Simulation summary

- PbTiO3 (Amm2, no. 38): PBEsol computed smallest direct gap 2.265 eV
- ZrSiS (P4/nmm, no. 129), uniaxially strained by +1.6% along [100]: PBEsol lowest zone-centre optic mode frequency (negative when imaginary) 129.0 cm^-1
- Ge5S4Se (I4/mmm): LDA formation energy -0.32 eV per atom
- SnSi5Ge6 (Pmm2, no. 25), uniaxially strained by -0.5% along [100]: HSE06 (remark: doubtful: the step to a band edge, which was taken from another method's bands, may not hold here) computed smallest direct gap 0.841 eV
- Mn3AgN (P-4m2), -2% biaxial strain in the (001) plane: PBEsol perpendicular strain ε⊥ along the (001) normal 1.182 %
- KNi2F5 (Imma, no. 74): PBE+U formation energy -2.41 eV per atom
- ScInAl2O6 (P-3m1, no. 164): MACE-MPA-0 (machine-learned potential) lowest zone-centre optic mode frequency (negative when imaginary) 109.9 cm^-1
- ordered Hf0.75Zr0.25N (R-3m, no. 166), +3% biaxial strain parallel to (10-10): PBE perpendicular strain ε⊥ along the (10-10) normal -2.036 %
- CuGeO2 (Cm, no. 8): rev-vdW-DF2 cell volume per atom 11.7 Å³ per atom
- HfTiNbVN4 (P2/m, no. 10), in the HfTiTaNbN4 lattice: PBE computed Eg 0.00 eV
- MgRuSn4 (I4/mcm, no. 140), -2.4% biaxial strain parallel to (001): PET-OMat-S (machine-learned potential) strain-induced change in total energy 12.09 meV atom⁻¹, mean in-plane stress σ∥ (positive = tensile) -3.650 GPa
- In2PAs (Pm): PBEsol cell volume per atom 26.8 Å³ per atom
- KSrCO3F (P-6m2, no. 187), in the KCaCO3F lattice: B3LYP computed smallest direct gap 6.451 eV [experiment: unstrained KSrCO3F (P-6m2): optical gap = 6.36 eV (single crystal, UV transmission cut-off wavelength)]
- Ge2SbAlTe5 (P3m1, no. 156): rVV10 formation energy -0.16 eV per atom
- anatase HfO2 (I41/amd, no. 141): HSE06@PBE computed Eg 6.24 eV [experiment: HfO2 (phase not stated): band gap = 5.8 eV (approximate value)]
- 8H-SiC (P63mc), started as P63mc (form 1): PBEsol cell volume per atom 10.4 Å³ per atom [experiment: volume = 10.34 Å³/atom (8-layer polytype, diffraction)]
- BaNi2Hf2O8 (R-3, no. 148): PBE+U net magnetic moment μ 0.00 μB/atom
- cubic perovskite CsPbI3: AM05 formation energy -1.31 eV per atom [experiment: CsPbI3 (Pnma): formation enthalpy = -538.9 kJ/mol (solution calorimetry in DMSO)]
- Cd2AsI (R3m): PBE+D3(BJ) cell volume per atom 33.0 Å³ per atom
- ordered K0.25Cs0.75Br0.25I0.25Cl0.5 (P4/mmm, no. 123): GLLB-SC electron effective mass 0.44 mₑ
- Mg2ZnS3 (P3m1, no. 156): PBE elastic stiffness c33 106.9 GPa, elastic stiffness c44 18.79 GPa, polycrystalline Poisson's ratio ν (Hill average) 0.331, longitudinal sound velocity vl (polycrystalline) 5.846 km s⁻¹, transverse wave speed cT in a polycrystalline solid 2.941 km s⁻¹, Debye temperature (elastic) 350.0 K
- SnO, nanosheet: HSE06@PBE computed Eg 3.29 eV
- YGaN2 (Pmc21): PET-OMAD-S+D3(BJ) (machine-learned potential) bulk modulus B0 138 GPa
- SnRuAs2 (R3m): PBEsol DOS near EF (about ±0.2 eV) 0.601 states/eV per atom, mean Fermi velocity ⟨vF⟩ 4.742 10⁵ m/s
- NiCuAl6 (P-6m2, no. 187), at p = 12 GPa: LDA computed Eg 0.00 eV
- InNaO (P4/mmm, no. 123): PBE cell volume per atom 17.5 Å³ per atom
- ScHO2 (Cmc21, no. 36): r2SCAN+D3(BJ) lowest zone-centre optic mode frequency (negative when imaginary) 190.3 cm^-1
- Na3ClI2 (P-3m1, no. 164): SevenNet-0 (machine-learned potential) formation energy -1.53 eV per atom
- Hf2W2C3 (R-3m, no. 166): PET-OMat-S (machine-learned potential) bulk modulus B0 237 GPa
- AgLi3H8N4 (I-4): HSE06@PBE computed Eg 3.22 eV
- fluorite-type NiSi2, uniaxially strained by -3% along [110]: GFN1-xTB (tight binding) (remark: without LO-TO splitting) ω_max(Γ) 243 cm^-1
- CoCd3O4 (Pm, no. 6): r²SCAN (remark: doubtful: it includes the strain energy of another functional's geometry) formation energy -1.13 eV per atom